Calculated properties

| Compound | Symmetry | Case | Functional | Remark | Result | experiment |
|---|---|---|---|---|---|---|
| Ca-Pt-Zn-Sn compound Ca2Pt4Zn3Sn | P-4m2, No. 115 | neutral V_Zn center (8-fold site), vs. pure elements, 30 atoms/cell | r2SCAN+SOC | doubtful: it includes the strain energy of another functional's geometry | formation energy 1.2 eV | - |
| tantalum cobalt silicide (Ta2CoSi2) | C2/m, No. 12 | Pt_Co center, 1/6 substitution | mBEEF | doubtful: it includes the strain energy of another functional's geometry | substitution energy 0.0 eV | - |
| RuPSe | P21/c, No. 14 | (010) face, 11.8 Å thin film | rev-vdW-DF2 | - | ionization potential 5.0 eV | - |
| Sc-In-Al compound ScInAl | P-6m2, No. 187 | (11-20) face, 7.0 Å thin film | DFT (LDA) | - | work function 4.4 eV | - |
| niobium cobalt platinum germanide (Nb2CoPtGe2) | Pmc21, No. 26 | - | DFT-PBEsol | - | volume 15 Å³ per atom | - |
| Au-In-Bi compound AuIn8Bi2 | - | (100)-oriented slab, ≈8-Å-thick layer with the outermost In substituted by Ag, indices in the ordered crystal's lattice basis | DFT-PBEsol | doubtful | density of states within about 0.2 eV of the Fermi level 0.481 states/eV per atom | - |
| Ba4SrB3N6 | Im-3m | - | HSEsol | - | density of states within about 0.4 eV of the Fermi level 0.399 states/eV per atom | - |
| barytocalcite BaCaC2O6 | - | B_C center (site 2 of 2), 1/8 substitution | DD-r2SCANH | doubtful | computed widest gap near the Fermi level 4.688 eV | - |
| RuCuAl4 | I4/mmm | Co substituting for Ru, 1 in 4 | DFT-PBEsol | - | density of states within about 0.4 eV of the Fermi level 0.471 states/eV per atom | - |
| chalcopyrite CuInTe2 | - | Ga_Cu center, 1/8 substitution | DFT-PBEsol | doubtful | net spin moment of the cell 0.183 μB; largest spin moment on one atom 0.025 μB | - |
| LaYBC2 | I4mm, No. 107 | neutral B_C center (site 2 of 2), supercell size: 25 atoms | DFT (r2SCAN) | - | density of states within about 0.4 eV of the Fermi level 0.271 states/eV per atom | - |
| vanadium aluminum selenide (V4AlSe8) | F-43m, No. 216 | - | TASK | - | density of states within about 0.4 eV of the Fermi level 0.356 states/eV per atom; spin polarisation near the Fermi level 97.62 %; largest spin moment on one atom 2.059 μB | - |
| La-Ni-Cu compound LaNiCu2 | P63/mmc, No. 194 | Y_La center, 25% Y doping | optPBE-vdW | - | density of states within about 0.4 eV of the Fermi level 0.723 states/eV per atom | - |
| Zr-Co-Sn compound Zr2Co2Sn | P4/mbm, No. 127 | - | r2SCAN+rVV10 | - | volume 17 Å³ per atom | - |
| In6GaTe6Se | Cm, No. 8 | neutral V_Te center (site 4 of 6), supercell size: 42 atoms | DFT-PBEsol | - | mean outward shift of the defect site's first shell of neighbours -0.529 Å; largest shift of a host atom 1.314 Å | - |
| tungsten titanium vanadium carbide (WTi2VC4) | R3m, No. 160 | - | DFT-PBEsol | - | elastic constant C33 543.0 GPa; elastic constant C44 230.6 GPa; Poisson's ratio (Hill average) 0.223; longitudinal speed of sound in a polycrystal 8.535 km/s; transverse speed of sound in a polycrystal 5.097 km/s; elastic Debye temperature 788.1 K | - |
| In2AlP3 | Cm | - | PBEsol+D3(BJ) | - | computed band gap 1.2 eV | - |
| strontium magnesium arsenide (SrMg2As2) | P-3m1, No. 164 | (11-20) face, 17.6 Å thin film | DFT (LDA) | doubtful: it includes the strain energy of another functional's geometry | surface energy 0.9 J/m² | - |
| Pt-Ag compound Pt7Ag6 | R-3m, No. 166 | (10-11) face, 4.5 Å thin film | HISS | - | density of states within about 0.2 eV of the Fermi level 0.412 states/eV per atom | - |
| Fe2P-type Pt2Ge | P-62m, No. 189 | - | DFT (LDA) | - | density of states within about 0.4 eV of the Fermi level 0.257 states/eV per atom | - |
| chalcopyrite CdGeAs2 | I-42d, No. 122 | Si_As center, 1/16 substitution | hybrid DFT (HSE06) | - | computed widest gap near the Fermi level 0.391 eV; computed gap between filled and empty levels 0.000 eV | undoped CdGeAs2 (I-42d): band gap 0.57 eV |
| strontium platinum nickel germanide (Sr2PtNi3Ge4) | C222, No. 21 | - | AM05 | - | density of states within about 0.4 eV of the Fermi level 0.583 states/eV per atom | - |
| MgPb2SSe2 | P3m1, No. 156 | (11-20) face, 6.1 Å thin film | hybrid DFT (HSE06) | - | ionization potential 5.0 eV | - |
| Mg3ZnGe2O8 | R-3m, No. 166 | Sb_Ge center, 1/4 substitution | mTASK | - | computed widest gap near the Fermi level 1.812 eV; computed gap between filled and empty levels 0.075 eV | - |